Calculated properties

With PBEsol, we obtain for orthorhombic ordered Ga₀.₅Al₀.₅P₀.₅Sb₀.₅ (space group Pmm2) an atomic volume of 24 Å3/atom.
Calculations on orthorhombic NbRbS₃ (space group Amm2) with PBEsol yield an E_f of -1.0 eV/atom.
With PBEsol, we obtain for orthorhombic BaO₆PbZr₂ (space group Amm2) (ε_biax = +4.5% in the (001) plane, all other strains zero) a calculated direct band gap of 3.480 eV.
With r2SCAN, we obtain for tetragonal Al₃La₂O₉Y (space group P4/mmm) (-0.75% isotropic strain within the (001) plane) an average electron effective mass of 0.51 m₀.
With r2SCAN, we obtain for fluorite-type titanium hydride (remark: without LO-TO splitting) a maximum zone-center phonon frequency (no LO-TO splitting) of 1325 1/cm.
Calculations on trigonal CGe₇Pb₂Si₆ (space group P3m1) (under 1 GPa pressure) with MACE-MPA-0 (machine-learned potential) yield an atomic volume of 22 Å3/atom.
Calculations on alpha-cristobalite SiO2 (space group P41212) (+2% uniaxial strain along [110], other dimensions held) with Vashishta (force field) yield an E_strain of 0.961 meV atom⁻¹ and a σ (uniaxial, tension positive) of 1.127 GPa.
Calculations on monoclinic C₂Mn₅ (space group C2/c) (+1.5% isotropic strain within the (001) plane) with MACE-MPA-0 (machine-learned potential) yield an E_strain of 4.439 meV atom⁻¹ and a mean in-plane normal stress in the tension-positive convention of 5.154 GPa.
Calculations on Cd2HgSeTe2 (space group I-4m2) with PBEsol yield a bulk modulus K of 45 GPa.
Calculations on hexagonal Al₄PS₃Sb (space group P-6m2) (using the Al₄AsPS₃ cell parameters) with PBE yield an average nearest-neighbor distance ⟨dNN⟩ of 2.412 Å and an average Sb-site bond length (6 nearest neighbors) of 2.725 Å.
With PBE, we obtain for cubic cerium hexaboride (CeB₆) (space group Pm-3m) (+1% strain along [111], no Poisson relaxation) (remark: without LO-TO splitting) a maximum zone-center phonon frequency (no LO-TO splitting) of 1283 1/cm. Experiment gives unstrained CeB6 (Pm-3m) a highest zone-centre phonon of 1271 cm⁻¹ (single crystal, 300 K, Raman scattering).
With PET-MAD-S 1.6 (machine-learned potential), we obtain for TiVZn6 (space group P4/mmm) an E_f of -0.2 eV/atom.
Calculations on rock-salt NaCl (space group Fm-3m) (at 2 GPa) with SCAN yield an atomic volume of 20 Å3/atom. In experiments on NaCl (Fm-3m) at ambient pressure, the volume is 22.43 Å³/atom (298 K, diffraction).
With PET-OMat-S (machine-learned potential), we obtain for β-antimony telluride (space group C2/m) (remark: doubtful: it includes the strain energy of another functional's geometry) an E_f of 0.0 eV/atom. Experimentally, Sb2Te3 (rhombohedral, R-3m) has a formation enthalpy of -56.5 kJ/mol (298 K).
Calculations on tetragonal Ni₄Si₄TbTl₂ (space group I-42m) with PBE yield an E_f of -0.3 eV/atom.
Calculations on cubic ordered Sn₀.₁₂₅Si₀.₈₇₅ (space group P-43m) with PET-OMat-S (machine-learned potential) yield an empirical Vickers hardness estimate of 7.669 GPa, a longitudinal acoustic velocity (polycrystalline average) of 7.015 km/s, a polycrystalline transverse sound velocity of 4.136 km/s and an elastic-constant Debye temperature TD of 486.6 K.
Calculations on orthorhombic yttrium niobate (YNbO₄) (space group Cmmm) with MACE-MPA-0 (machine-learned potential) yield an atomic volume of 14 Å3/atom. Experimentally, YNbO4 (C2/c) has a volume of 12.36 Å³/atom (diffraction).
Calculations on orthorhombic AlAsIn₂Sb₂ (space group Imm2) (+2.4% isotropic strain within the (100) plane) with r2SCAN yield an E_strain of 11.38 meV atom⁻¹ and a mean in-plane normal stress in the tension-positive convention of 2.391 GPa.
Calculations on orthorhombic ordered BaZr₀.₅Ti₀.₅O₃ (space group Amm2) (+1% uniaxial strain parallel to [100]) with rigid-ion Morse (force field) (remark: doubtful) yield an E_strain of 1.045 meV atom⁻¹ and a σ (uniaxial, tension positive) of 2.377 GPa.
Calculations on monoclinic MoNbW₂ (space group Pm) with r2SCAN yield a minimum distance from Mo to its nearest neighbors of 2.756 Å and a distance from Mo to its farthest first-shell neighbor of 2.793 Å.
Calculations on hexagonal ordered Ta₀.₄Nb₀.₆N (space group P-6m2) (-0.8% isotropic strain within the (0001) plane) with PBEsol yield an atomic volume of 11 Å3/atom.
Calculations on a sheet of PbO (+1% biaxial strain in its plane) with GLLB-SC yield an average electron effective mass of 0.42 m₀.
Calculations on monoclinic Nb₂O₁₀TaV (space group Pm) (under 4.5 GPa pressure) with PET-OMAD-S (machine-learned potential) yield an atomic volume of 12 Å3/atom.
Calculations on SnSi2N4 (space group P21/m) with GLLB-SC yield a calculated direct band gap of 4.096 eV.